Formula & Space group & System & measured & Theory & Cell volume per atom [Å³/atom] \\
\hline
NbSiCSn & P3m1 & - & - & MACE-MPA-0 (machine-learned potential) & 17 \\
cubic PtS$_2$ & Pa$\bar{3}$ & - & PtS2 (P-3m1): volume 18.26 Å³/atom (diffraction) & GFN1-xTB (tight binding) & 18 \\
cubic La$_2$MgS$_4$ & Fd$\bar{3}$m & P = 4.5 GPa & - & DFT (LDA) & 26 \\
Ta3Si5 & P4/mmm & - & - & DFT-r2SCAN & 15 \\
orthorhombic ordered Sn$_{0.25}$Ge$_{0.75}$O$_2$ & Pmmm & (001)-plane biaxial strain: -3% & - & DFT-PBE & 10 \\
CaCuP & P63/mmc & -3% uniaxial strain along [0001] & - & PET-OMAD-S (machine-learned potential) & 17 \\
tetragonal BeLiP & P4/nmm & - & volume 13.15 Å³/atom (diffraction) & PET-OMAD-S (machine-learned potential) & 13 \\
1T-HfSe$_2$ & P$\bar{3}$m1 & - & - & r2SCAN+rVV10 & 25 \\
monoclinic TaNb$_3$As$_2$Bi$_2$ & Cm & (010)-plane biaxial strain: -1.5% & - & DFT-PBEsol & 19 \\
tetradymite-type Sb$_2$SeTe$_2$ & R$\bar{3}$m & uniaxial [0001] strain of +2.4% & unstrained Sb2SeTe2 (R-3m): volume 30.32 Å³/atom (302 K, diffraction) & DFT (LDA) & 30 \\
tetragonal perovskite SnSrO$_3$ & - & - & SnSrO3 (Pnma): volume 13.13 Å³/atom (diffraction) & DFT-r2SCAN & 13 \\
triclinic Ga$_4$Sb$_3$Bi & P1 & 42% unlike-species pairs, Cm ordering & - & vdW-DF2 & 35 \\
hexagonal ordered Ta$_{0.5}$Nb$_{0.5}$N & P$\bar{6}$m2 & (0001)-plane biaxial strain: -3.6% & - & DFT-PBE & 10 \\
tetragonal Ni$_3$Au$_3$Fe$_2$ & P$\bar{4}$m2 & - & - & MACE-MPA-0 (machine-learned potential) & 14 \\
B20 CoSi & P213 & - & - & DFT-PBE & 11 \\
triclinic Al$_2$InSb$_3$ & P1 & uniaxial [001] strain of +3% & - & r2SCAN+D3(BJ)-ATM & 31 \\